PET-OMat-S (machine-learned potential) run on orthorhombic B₂In₂P₃Sb (Amm2) (remark: doubtful: it relaxed to a cell whose proportions differ from the given one's by over 8%; without LO-TO splitting) finished: maximum zone-center phonon frequency (no LO-TO splitting) = 659 1/cm
RPBE run on hexagonal CSi (P6₃/mmc) finished: density of states within about 0.2 eV of the Fermi energy = 0.120 states/eV per atom, relative energy E_rel (reference: Cm structure) = 64.77 meV/atom
PBEsol run on defect chalcopyrite CdGa2Te4 (I-4), +3.6% biaxial strain in the (001) plane finished: strain perpendicular to the (001) plane = -4.063 %
HSE06@PBE run on tetragonal CdO₂Sn (P4mm), at a pressure of 3 GPa finished: calculated band gap = 0.79 eV
rSCAN run on rhombohedral SSeZn₂ (R3m) finished: effective mass of electrons = 0.17 mₑ
PBEsol run on hexagonal LaPt₅ (P6/mmm) (remark: doubtful) finished: density of states within about 0.2 eV of the Fermi energy = 0.635 states/eV per atom
PBEsol run on orthorhombic O₆Si₂Sn (C222), +1.6% (001) biaxial strain finished: a-axis length = 5.300 Å, length of lattice vector b = 9.707 Å, unit cell dimension c = 5.746 Å, density = 3.043 g cm⁻³, mean nearest-neighbour (NN) spacing = 1.658 Å, distance from tin to the closest atom in its first coordination shell = 1.931 Å
r2SCAN run on rhodochrosite (CMnO₃) finished: largest atomic spin magnetic moment = 4.590 Bohr magnetons; vs measured: ordered moment 5 μB (calcite, for Mn)
GFN1-xTB (tight binding) run on willemite-II N₄Si₃ (I4̄3d), -1.5% [111] uniaxial strain finished: average volume per atom = 10.3 A^3/atom; vs measured: unstrained N4Si3 (P63/m): volume 10.39 Å³/atom (200 K, diffraction)
CHGNet 0.3.0 (machine-learned potential) run on tetragonal CFeMn₂Sn (P4/mmm), +3% [100] uniaxial strain finished: E_strain = 3.607 meV/atom, uniaxial normal stress (compression negative) = 3.003 GPa
PBE0@PBE run on orthorhombic HfO₄Si (Cmmm), at a pressure of 4.5 GPa finished: calculated minimum direct energy gap = 4.531 eV
PBE run on orthorhombic Nb₂Ru₃Si₃V (Amm2) (remark: doubtful: it includes the strain energy of another functional's geometry) finished: heat of formation = -0.56 eV/atom
PBE+D3 run on Li2Sn2C3 (R3m), +1.6% biaxial strain in the (0001) plane finished: density of states within about 0.2 eV of the Fermi energy = 0.347 states/eV per atom
r2SCAN run on cubic Mg₂Sn, at a pressure of 4.5 GPa finished: hole effective mass (harmonic mean over directions) = 0.198 mₑ, melting temperature T_m = 1021 K; vs measured: Mg2Sn (Fm-3m) at ambient pressure: hole mass 1.3 m_e (density-of-states mass); Mg2Sn (cubic, Fm-3m) at ambient pressure: melting point 778 °C
PBE+U run on cubic AlCo₃F₁₂ (Im3̄m) finished: a-axis length = 7.583 Å
PBEsol run on GaInTe₂, nanosheet (remark: doubtful) finished: E_vac − E_CBM = 3.92 eV
PBEsol run on hexagonal Cu₆MoNb (P6̄m2) finished: average volume per atom = 12.8 A^3/atom
PBEsol run on tetragonal HfO₈PbSi₂ (I4̄m2) finished: average volume per atom = 11.2 A^3/atom
PBE run on spinel MnNi₂O₄ (remark: not the ground state; doubtful: the cells may be in different spin or electronic states, so their differences needn't come from the stated change) finished: density of states within about 0.4 eV of the Fermi energy = 0.580 states/eV per atom
rev-vdW-DF2 run on trigonal C₅GeSi₄Sn₂ (P3m1), -1% (0001) biaxial strain finished: average volume per atom = 13.7 A^3/atom
PBEsol run on orthorhombic GeO₆Si₂ (C222), +1% [010] uniaxial strain finished: E_strain = 0.355 meV/atom, uniaxial normal stress (compression negative) = 0.834 GPa
GLLB-SC run on monoclinic Cd₂F₆Hg (C2/c) (remark: doubtful) finished: hole effective mass (harmonic mean over directions) = 4.789 mₑ
PBEsol run on orthorhombic GePd₂Pt₂Sn (Pmmm) finished: heat of formation = -0.42 eV/atom
PBE run on TiSiO4 (Cmmm), -2.25% uniaxial strain along [100], other dimensions held (remark: doubtful) finished: static dielectric constant κ = 55.2; vs measured: Ti0.5Si0.5O2 (alloy): static permittivity 23 (sol-gel film calcined at 600 C, 0.5 kHz to 13 MHz, approximate)
PBE run on tetragonal Ge₂W (I4/mmm) finished: heat of formation = 0.08 eV/atom
SevenNet-0 (machine-learned potential) run on trigonal CdMgS₄Zn₂ (P3m1) finished: compression modulus = 59 GPa
r2SCAN run on Al3Sn (Pm-3n) (remark: doubtful: it includes the strain energy of another functional's geometry) finished: heat of formation = 0.33 eV/atom
optB88-vdW run on InGaAlN3 (P3m1) finished: heat of formation = -0.80 eV/atom
PBE run on Nb4BPS2 (P-3m1) finished: heat of formation = -0.83 eV/atom
EAM (force field) run on orthorhombic CoFeNiPt (Pmmm) finished: average volume per atom = 11.7 A^3/atom
PBE run on CdMnSeTe (R3m), spins alternating (10-10) planes finished: largest atomic spin magnetic moment = 4.695 Bohr magnetons
vdW-DF-cx run on rhombohedral BiO₆Ru₂Ti (R3), (112̄0) biaxial strain, ε_∥ = +3%, ε_⊥ = 0 finished: net spin moment = 0.10 Bohr magnetons per atom